Calculated properties

Calculations on InGaAl4SbAs5 in Cm with r²SCAN yield a mean electron effective mass of 0.10 electron masses.
Calculations on the (110) surface of Ca-In-Sn-Bi compound CaIn2SnBi2 in Pmc21 (film thickness 8.6 Å) with optB88-vdW (remark: doubtful) yield a density of states within about 0.2 eV of the Fermi level of 0.186 states/eV per atom.
Calculations on tantalum diselenide (TaSe2) in R-3m with optB88-vdW yield a volume of 23.2 Å³ per atom. When TaSe2 (P63/mmc) is measured, the volume is 21.75 Å³/atom (diffraction).
Calculations on a neutral aluminum antisite on the ruthenium site in Hf-Ru-Al compound Hf2RuAl3 in R-3m (24-atom supercell) with PBEsol yield a density of states within about 0.4 eV of the Fermi level of 0.710 states/eV per atom.
With AM05, we obtain for the Cu-In-Sn compound Cu6InSn in P-6m2 a density of states within about 0.4 eV of the Fermi level of 0.288 states/eV per atom.
With r²SCAN, we obtain for a gallium atom occupying an indium lattice site in Cu-In-Sn compound CuInSn in F-43m (doped with 25% gallium) (remark: doubtful) a density of states within about 0.4 eV of the Fermi level of 0.323 states/eV per atom.
With r²SCAN, we obtain for the (100) surface of Ba-La compound Ba8La in I4/mmm (film thickness 19.0 Å) a work function of 2.36 eV.
With HSE06, we obtain for the (010) surface of strontium zinc oxide (SrZnO2) in Pnma (film thickness 5.0 Å) an electron affinity of 2.33 eV.